Calculated properties

Q: What does r²SCAN give for CeOF2 (space group P212121)?
A: The total magnetic moment per atom is 0.00 Bohr magnetons per atom.

Q: What does r²SCAN give for Ta2WRh (space group Fm-3m)?
A: The density is 16.50 g/cm3, the formation energy ΔE_cp relative to the most competing phases is 67 meV/atom, the cohesive energy (E_coh) is 7.59 eV atom⁻¹ and the total density of states (TDOS) at E_F is 0.87 per eV per atom.

Q: What does r²SCAN+rVV10 give for CdPoO₃ (space group P2₁3, cubic)?
A: The total magnetic moment per atom is 0.00 Bohr magnetons per atom.

Q: What does HSE06 give for SrHgSiS4 (space group Ama2)?
A: The calculated E_g^dir is 3.33 eV.

Q: What does r²SCAN+U give for the rubidium iron chloride RbFeCl₃ (space group C2/c, monoclinic)?
A: The maximum local moment m_max is 3.60 Bohr magnetons, the net magnetization is 0.00 T and the energy advantage of parallel spin alignment over the best alternative arrangement is -1 meV per magnetic atom.
When RbFeCl3 (P63/mmc) is measured, the ordered moment is 2 μB (for Fe, 1.6 K, neutron powder diffraction).

Task: estimate the r²SCAN+U+rVV10 result for CrRb₂BrCl₃ (space group Aea2, orthorhombic).
Answer: density 3.29 g/cm3 and formation energy ΔE_cp relative to the most competing phases 2 meV/atom
In experiments on CrRb2BrCl3 (phase not stated), the density is 3.26 g/cm³.

Task: estimate the r²SCAN result for the cesium iron chromium sulfide Cs₂FeCrS₄ (space group C2, monoclinic) (remark: the magnetic order is undecided).
Answer: total magnetic moment per atom 0.00 Bohr magnetons per atom

Task: estimate the TASK result for spinel Rh₂ZnO₄.
Answer: calculated E_g^dir − E_g (TASK) 0.00 eV

Task: estimate the r²SCAN+rVV10 result for the cesium yttrium copper selenide CsYCuSe₃ (space group Cmcm, orthorhombic).
Answer: E_form -1.40 eV atom⁻¹

Q: What does GGA-PBE give for TaSF₂ (space group P4/mmm, tetragonal)?
A: The E_form is -2.02 eV atom⁻¹.

Task: estimate the GGA-PBEsol result for Ti₂TcMn intermetallic (space group Fm3̄m, cubic).
Answer: total magnetic moment per atom 0.00 Bohr magnetons per atom

Q: What does GGA-PBE give for the barium iodide BaI₂ (space group Pnma, orthorhombic)?
A: The E_form is -1.83 eV atom⁻¹.
In the lab, BaI2 (PbCl2 type, Pnma) shows a formation enthalpy of -605 kJ/mol.

Q: What does HSE06 give for Sn₂Rb₂IF₅ (space group Cm, monoclinic)?
A: The average volume per atom is 28.3 Å3/atom.

Task: estimate the HSE06 result for the beryllium fluoride BeF₂ (space group P6₂22, hexagonal).
Answer: calculated E_g^dir 10.50 eV

Q: What does r²SCAN give for SrCaSi2N4 (space group I-4)?
A: The average volume per atom is 12.6 Å3/atom.

Task: estimate the r²SCAN+D3 result for the cadmium zinc telluride CdZnTe₂ (space group R3m, rhombohedral).
Answer: E_form -0.51 eV atom⁻¹